Computed values

L12 Rh₃V
functional: DFT (LDA)
mean atomic volume: 13.0 Å³ per atom
expt.: volume 13.66 Å³/atom (diffraction)

ZrV3C4 (space group Pmm2)
functional: DFT-r2SCAN
mean atomic volume: 12.4 Å³ per atom

AgAu₅ (space group P6̄m2)
functional: DFT-PBEsol
mean atomic volume: 16.9 Å³ per atom

In₂N₇Sc₄Y (space group R3m)
functional: DFT-PBEsol
mean atomic volume: 12.0 Å³ per atom

ordered HfSi₁.₅Ge₀.₅C₂ (space group R3m), under 6 GPa pressure
functional: DFT-r2SCAN
mean atomic volume: 13.9 Å³ per atom

ordered Ge₀.₁₂₅Si₀.₈₇₅ (space group P4̄3m), +1.2% [111] uniaxial strain
functional: Tersoff (force field)
mean atomic volume: 20.5 Å³ per atom

AsGeRb (space group P3m1)
functional: DFT-r2SCAN
mean atomic volume: 29.1 Å³ per atom

MgO₄Sc₂ (space group Fd3̄m)
functional: BLYP
mean atomic volume: 12.6 Å³ per atom